defect chalcopyrite manganese gallium sulfide (spins ferromagnetic) was studied in GGA-PBEsol, where its atomic volume equals 21 Å³/atom. Measurements on MnGa2S4 (C2/c) find a volume of 20.77 Å³/atom (diffraction).

K3Ag2MnF9 (P4/mmm) was studied in PBE+U, where its atomic volume equals 16 Å³/atom.

hexagonal Si2CGe (P-6m2) (at 8 GPa) was studied in rev-vdW-DF2, where its atomic volume equals 14 Å³/atom.

Within PET-OMat-S (machine-learned potential), monoclinic GeSi2N4 (Pm) (+2.4% biaxial strain in the (001) plane) is found to have an atomic volume of 12 Å³/atom.

orthorhombic Ga4P2AsSb (Pmm2) (+2% biaxial strain in the (100) plane) was studied in GFN1-xTB (tight binding), where its atomic volume equals 25 Å³/atom.

tetragonal InSc2N3 (I4/mmm) (-0.75% uniaxial strain along [001]) was studied in GGA-PBE, where its atomic volume equals 12 Å³/atom.

Within revPBE, hexagonal Ga2CaP2 (P63/mmc) is found to have an atomic volume of 22 Å³/atom.

rhombohedral ZrSrSb2 (R-3m) was studied in GGA-PBE, where its atomic volume equals 31 Å³/atom.